Computed values

Formula	Symmetry	Case	expt.	Functional	Average volume per atom [Å3/atom]
Ca4 O10 Zr3	I4/mmm	at 2 GPa	-	rigid-ion Morse (force field)	14.1
C4H10N2S4	P2_1/c	at 8 GPa	-	PET-OMAD-S+D3(BJ) (machine-learned potential)	8.1
As2 B2 Ga1 Sb1	Imm2	+0.5% biaxial strain in the (100) plane	-	r2SCAN	18.0
Rh3ReAs4	Pm	-	-	HSEsol	15.0
Lu6 S1 Te2	C2/m	-	-	r2SCAN	27.8
As1 H1 In1 Rb1	P6_3mc	-	-	LDA	24.7
Al1 Ga1 K4 Li2 P4	I222	+0.75% biaxial strain in the (001) plane	-	HSE06	23.3
Co1 Ni3 Pt4 Si4	Pm	-3% biaxial strain in the (001) plane	-	r2SCAN	12.4
Ge1 Mo1 Si2 Ti4	Imm2	-1.2% biaxial strain in the (001) plane	-	r2SCAN	14.9
Cu3 Li3 P2 S8	P1	-	-	PBEsol	17.9
Ir1 Li1 Sn1 Zr1	P4_2/mmc	-	-	r2SCAN	17.2
C2 N2 Se1	Cmce	at 2 GPa	C2 N2 Se1 (Pbca) at ambient pressure: volume 18.94 Å³/atom (200 K, diffraction)	r2SCAN+rVV10	17.7
Al12 Mo1 Nb2	Cm	+0.5% uniaxial strain along [010]	-	r2SCAN	16.5
Al1 Cu3 Mn4	Immm	-	-	PBEsol	11.2
Ni2 Si6 Ti1	P-3m1	-1% biaxial strain in the (0001) plane	-	r2SCAN	13.9
Cu2 Si2 Sr1	I4/mmm	at 16 GPa	-	MACE-MPA-0 (machine-learned potential)	15.3